Computed values

Compound & Space group & Case & observed & Functional & Result \\
\hline
tetragonal Ba$_{2}$TiSnO$_{6}$ & P4/mmm, no. 123 & - & - & HSE06 hybrid DFT & calculated direct band gap 3.480 eV \\
orthorhombic Na$_{2}$Ga$_{2}$SeTe$_{3}$ & Fmm2, no. 42 & - & - & DFT-LDA & calculated direct band gap 0.460 eV \\
triclinic C$_{4}$H$_{5}$NO$_{4}$S & P$\bar{1}$, no. 2 & (100) in-plane biaxial strain of -1% & - & PBEsol+D3(BJ) & calculated direct band gap 3.649 eV \\
C26H8Br2F14N2O4 & P-1 & at 2 GPa & - & HSE06+D3 & calculated direct band gap 2.480 eV \\
BiF3 & P63/mmc & - & - & HSE03 & calculated direct band gap 6.529 eV; hole eff. mass (directional harmonic avg.) 1.603 m0; median optical transition energy E$_{med}$ 8.952 eV \\
monoclinic C$_{16}$H$_{11}$BrO & P2$_{1}$/c, no. 14 & at p = 1 GPa & - & r²SCAN+D3(BJ)-ATM & calculated direct band gap 2.001 eV \\
Li2TeCl6 & P-31m & - & - & HSE06+D3 & calculated direct band gap 3.577 eV \\
monoclinic Ge$_{2}$H$_{12}$B$_{2}$N$_{2}$ & P2$_{1}$/c, no. 14 & at p = 2 GPa & - & LC-ωPBE & calculated direct band gap 9.914 eV \\
hexagonal elemental nitrogen & P6$_{3}$/mmc, no. 194 & +2% biaxial strain parallel to (0001), zero out-of-plane strain & N2 (Pa-3): optical gap 8.5 eV (film, 6 K, VUV absorption) & r²SCAN+D3(BJ) & calculated direct band gap 7.565 eV \\
rhombohedral CdGa$_{4}$As$_{4}$Se & R3m, no. 160 & - & - & r2SCAN meta-GGA & calculated direct band gap 0.729 eV \\
alpha-mercuric sulfide & - & applied [1$\bar{1}$00]–[11$\bar{2}$0] shear of +1.5% & unstrained HgS (P3121): band gap 2.1 eV (red form) & SCAN0 & calculated direct band gap 3.424 eV \\
monoclinic C$_{34}$H$_{24}$O$_{2}$ & C2/c, no. 15 & - & - & DFT-LDA & calculated direct band gap 1.079 eV \\
monoclinic InAl$_{5}$As$_{5}$Sb & Cm, no. 8 & - & - & B1WC & calculated direct band gap 1.733 eV \\
orthorhombic C$_{5}$H$_{3}$I$_{2}$N & Fmm2, no. 42 & +1.5% axial strain in the [100] direction & - & HSE06+D3 & calculated direct band gap 4.545 eV; energy relative to the unstrained structure 0.029 meV/atom; tension-positive uniaxial stress 0.157 GPa \\
RbBaP & F-43m & on the lattice of KBaP & - & WC & calculated direct band gap 1.138 eV \\
Sr2Ti2SnO8 & C2/m & on the lattice of Ca2Ti2SnO8 & - & HSE06 hybrid DFT & calculated direct band gap 4.817 eV \\
tetragonal LaAgTiO$_{4}$ & P4/nmm, no. 129 & at p = 9 GPa & - & r2SCAN meta-GGA & calculated direct band gap 3.007 eV \\
Hg3Zn5S6Te2 & P3m1 & +0.5% uniaxial strain along [0001] & - & HSE06 hybrid DFT & calculated direct band gap 0.575 eV; energy relative to the unstrained structure 0.176 meV/atom; tension-positive uniaxial stress 0.464 GPa \\
monoclinic C$_{10}$F$_{4}$N$_{4}$S$_{4}$ & P2$_{1}$/c, no. 14 & - & - & SCAN+rVV10 & calculated direct band gap 1.584 eV \\
orthorhombic barium metasilicate & P2$_{1}$2$_{1}$2$_{1}$, no. 19 & (100) in-plane biaxial strain of -1.2% & - & DFT (PBEsol) & calculated direct band gap 4.919 eV \\
CH4N2S & Pmc21 & - & - & HSE06+D3 & calculated direct band gap 4.600 eV \\
triclinic Mo$_{2}$O$_{2}$ICl$_{7}$ & P1, no. 1 & - & - & TPSSh & calculated direct band gap 1.190 eV \\
tetragonal calcium tungsten oxide & I4$_{1}$/a, no. 88 & - & - & HSE06 hybrid DFT & calculated direct band gap 5.594 eV \\
rhombohedral PbMgSSe & R3m, no. 160 & - & - & DFT (PBEsol) & calculated direct band gap 0.807 eV \\